FePdPt₂ in Pmmm, no. 47 by MS-B86bl → volume 14.3 Å³/atom
AlAs₃Ga₂ in I4̄m2, no. 119, (001) plane strained biaxially by -1.2% by GW (G0W0@PBE) → calculated smallest direct gap 1.846 eV
HfN₃TiZr in P2₁/m, no. 11 by PBEsol → density of states within about 0.4 eV of the Fermi level 0.343 states/eV per atom, energy relative to the P2/m order -3.815 meV/atom
AgS₂Sb in Pnma, no. 62, at a pressure of 3 GPa by HSE06 → lattice constant a 6.062 Å, lattice constant b 3.806 Å, lattice constant c 15.42 Å, density 5.484 g/cm³, mean distance to the nearest neighbour 2.457 Å, mean distance from the Ag site to its 4 nearest neighbours 2.545 Å; vs experiment: AgS2Sb (miargyrite, C2/c) at ambient pressure: density 5.36 g/cm³
AgI₆Na in P1̄, no. 2 by B1WC → volume 41.8 Å³/atom
O₈Pd₃ in R3̄, no. 148, in the Ni₃O₈ lattice by HLE17 → density of states within about 0.4 eV of the Fermi level 0.502 states/eV per atom
In₆SnSr₂ in P3̄m1, no. 164 by HSE06 → bulk modulus 39 GPa
Ta5Mn4Ni in P4/mmm, +3% biaxial strain in the (001) plane by GAM → energy relative to the unstrained cell 30.37 meV/atom, mean in-plane stress, positive in tension 11.32 GPa
α-oxygen (O), ε_[010] = +2%, uniaxial by rVV10 (remark: doubtful: two programs disagree under rVV10) → volume 17.5 Å³/atom
AsBaFMgO₄ in C2/c, no. 15 by SevenNet-0 (machine-learned potential) → bulk modulus 75 GPa
Cs2Rb2KCuSb2 in R-3m by PBEsol → elastic constant C13 3.03 GPa, elastic constant C33 41.73 GPa, elastic constant C44 4.25 GPa, Poisson's ratio (Hill average) 0.331, longitudinal speed of sound in a polycrystal 2.353 km/s, transverse speed of sound in a polycrystal 1.182 km/s
As₄Mg₂Sr₃ in C2/m, no. 12 by PBEsol → formation energy -0.98 eV/atom
S₃SbSc₄ in Pmm2, no. 25 by r2SCAN-L → calculated band gap 0.00 eV
Al₂Te₃ in C2/c, no. 15 by r2SCAN → mean distance from the Te site to its 4 nearest neighbours 2.824 Å
CoCuNi in P3m1, no. 156, at a pressure of 8 GPa by rMS-RPBEl → net magnetic moment 0.79 μB/atom
S₇Se₃SnZr₄ in P3m1, no. 156 by rev-vdW-DF2 → formation energy -1.38 eV/atom
In4AlP3Sb2 in Imm2, at 4 GPa by PBEsol (remark: doubtful: the gap is so narrow that the bands may be inverted) → mean electron effective mass 0.06 m_e
C₂H₄N₂S₂ in P2₁/c, no. 14 by HSE06+D3 → mean electron effective mass 1.20 m_e
BrLaNb₂NiO₇ in P4/mmm, no. 123 by PBEsol+DMFT → largest lasting moment of a d shell in the paramagnet 1.834 μB, largest instantaneous moment of a d shell 1.891 μB
F₃Ge₃O₄P in R3, no. 146 by HSE06 → calculated band gap 5.53 eV
Mn6ZnSn in Pm, at 2 GPa by r2SCAN → density of states within about 0.2 eV of the Fermi level 0.601 states/eV per atom, spin polarisation near the Fermi level -2.52 %, largest spin moment on one atom 3.940 μB
B₇N₅P₂ in I4̄m2, no. 119 by PET-MAD-S 1.6 (machine-learned potential) → lowest optical phonon at the zone centre (negative if imaginary) 206.4 cm⁻¹
Al₂Bi₂Ca in P6₃/mmc, no. 194, in the CaIn₂Bi₂ lattice by r2SCAN → shear modulus (Hill average) 20.65 GPa, Young's modulus (Hill average) 48.12 GPa, elastic constant C11 55.61 GPa, elastic constant C12 10.54 GPa, elastic constant C13 8.22 GPa, elastic constant C33 50.57 GPa
ordered InP₀.₈₇₅As₀.₁₂₅ in Fmm2, no. 42 by MACE-MPA-0+D3(BJ) (machine-learned potential) → shear modulus (Hill average) 27.30 GPa, Young's modulus (Hill average) 72.53 GPa, Poisson's ratio (Hill average) 0.329, Vickers hardness (empirical estimate) 4.122 GPa, longitudinal speed of sound in a polycrystal 4.726 km/s, transverse speed of sound in a polycrystal 2.388 km/s
HfPt2S2Se4 in P3m1 by HSE06+D3 → calculated smallest direct gap 1.553 eV
CuInSe₂ in Ima2, no. 46, C2 ordering by PET-OMat-S (machine-learned potential) → energy relative to the P-4m2 order 24.16 meV/atom
CaHMgP in R3̄m, no. 166, +2% (0001) biaxial strain, out-of-plane dimension fixed by PET-MAD-S 1.6 (machine-learned potential) → energy relative to the unstrained cell 6.248 meV/atom, mean in-plane stress, positive in tension 2.591 GPa
C₅H₁₂Cl₂N₄OZn in P1̄, no. 2, at a pressure of 3 GPa by rVV10 → volume 9.0 Å³/atom; vs experiment: C5H12Cl2N4OZn (P-1) at ambient pressure: volume 11.14 Å³/atom (100 K, diffraction)
Hf3TaSiGe in Aem2 by TPSS (remark: doubtful: it includes the strain energy of another functional's geometry) → energy relative to the C2 order -2.888 meV/atom
Ag₃Cu₃In₂Sn₂ in Pm, no. 6 by r2SCAN+SOC → density of states within about 0.2 eV of the Fermi level 0.328 states/eV per atom
CdGe2ZnO4 in Cmmm by r2SCAN → density 6.547 g/cm³, mean distance to the nearest neighbour 2.250 Å, lattice constant a 6.544 Å, lattice constant b 9.208 Å, lattice constant c 3.258 Å, mean distance from the Ge site to its 6 nearest neighbours 2.310 Å
AsBr₂F in Cm, no. 8, in the AsFCl₂ lattice by rev-vdW-DF2 → hole mass (harmonic mean over directions) 1.394 m_e, shear modulus (Hill average) 5.96 GPa, Young's modulus (Hill average) 15.97 GPa, Poisson's ratio (Hill average) 0.340